tetragonal Cs4TeHI in I4mm, tetragonal by DFT-r2SCAN => volume 48 Å³/atom
CuSbS2 in C2/c by DFT-r2SCAN (remark: doubtful: it relaxed to a cell whose proportions differ from the given one's by over 8%) => volume 23 Å³/atom [experimental value: CuSbS2 (Pnma): volume = 20.69 Å³/atom (diffraction)]
triclinic AgSeO3 in P-1, triclinic by rev-vdW-DF2 => volume 16 Å³/atom
monoclinic Ga6Te3SeS2 in Cm, monoclinic by rVV10 => volume 28 Å³/atom
orthorhombic TaNi3 in Fmmm, orthorhombic by MACE-MPA-0 (machine-learned potential) => volume 12 Å³/atom [experimental value: TaNi3 (Pmmn): volume = 12.22 Å³/atom (diffraction)]
tetragonal ordered Cs0.25Rb0.75SrSb in I4mm, tetragonal by PET-OMAD-S (machine-learned potential) => volume 45 Å³/atom
V8W in I4/mmm by r2SCAN+D3(BJ) => volume 13 Å³/atom
rhombohedral La4Ti3O12 in R-3, rhombohedral by DFT-HSE06 => volume 12 Å³/atom [experimental value: volume = 12.33 Å³/atom (diffraction)]
Mn4Rh8AlSi3 in Pm-3m by SevenNet-0 (machine-learned potential) => volume 14 Å³/atom
orthorhombic InGa2BP4 in Amm2, orthorhombic by DFT (LDA) => volume 19 Å³/atom
orthorhombic ordered Ba0.5Sr1.5Ca2Bi2S in Amm2, orthorhombic by PET-OMAD-S (machine-learned potential) => volume 34 Å³/atom
orthorhombic CsPbIBr2 in Pmn2_1, orthorhombic by DFT-HSE06 => volume 43 Å³/atom
tetragonal NbW2Mo5 in I4/mmm, tetragonal by TM => volume 16 Å³/atom
ThNI in P4/nmm by rVV10 => volume 27 Å³/atom
Ag2CuPS4 in Aem2 by DFT-HSE06 => volume 20 Å³/atom
trigonal CsAgRuBr6 in P312, trigonal by PET-OMat-S (machine-learned potential) => volume 39 Å³/atom
thortveitite (Sc2Si2O7) by SevenNet-l3i5 (machine-learned potential) => volume 12 Å³/atom [experimental value: volume = 11.47 Å³/atom (diffraction)]
tetragonal SbGaO2Se in P4mm, tetragonal by DFT-HSE06 => volume 16 Å³/atom
orthorhombic MgSbAs in Cmc2_1, orthorhombic by DFT-PBEsol => volume 25 Å³/atom
cubic ordered Hf0.5Zr0.5W2 in F-43m, cubic by MS-B86bl => volume 18 Å³/atom
hexagonal ordered NaSe0.5S0.5 in P6_3mc, hexagonal by PBEsol+D3 => volume 22 Å³/atom
tetragonal PtZn8 in I4/mmm, tetragonal by DFT-PBEsol => volume 14 Å³/atom
tetragonal PdTl6 in P4/mmm, tetragonal by vdW-DF3-opt2 => volume 28 Å³/atom
YLuTa2O8 in I-4 by DFT-HSE06 => volume 12 Å³/atom